Simulation summary

compound	space group	system	functional	remark	result	lab value
orthorhombic NiTiSi	-	-	DFT-PBE	-	average volume per atom 13.2 Å³/atom	volume = 13.19 Å³/atom (diffraction)
Na₂K₂PBr	P4mm	-	DFT-PBE	doubtful: the gap is so narrow that the bands may be inverted	average electron effective mass 0.12 mₑ	-
FeNiPBr	-	free-standing 2D crystal, uniaxial strain ε_yy = +0.8%, y in-plane and ⊥ shortest lattice vector	DFT-PBEsol	without LO-TO splitting	highest optical phonon frequency at Γ 434 cm^-1	-
Ni₂PtFe	Pmma	+2.4% uniaxial deformation along [100], cell otherwise fixed	DFT-PBEsol	-	density of states within about 0.2 eV of the Fermi energy 0.799 states/eV per atom; spin polarisation near the Fermi level -56.58 %; maximum atom-resolved spin moment 3.002 μB; strain energy 7.636 meV per atom; axial stress under uniaxial loading (tensile positive) 8.529 GPa	-
AlYN₂	R-3m	-	hybrid DFT (HSE06)	-	calculated minimum direct energy gap 3.332 eV	-
Sn₃Y	Fm-3m	-	DFT-PBEsol	-	wavenumber of the lowest-lying optical phonon at the Brillouin zone centre (negative if imaginary) 75.76 cm^-1	-
ReMo₃S₈	Pmm2	uniaxially strained by +1.5% along [010]	PBE+D3(BJ)	-	density of states within about 0.4 eV of the Fermi energy 0.239 states/eV per atom	-
NiPtGeSi	Pm	-	PET-OMat-S (machine-learned potential)	-	formation energy per atom -0.46 eV per atom	-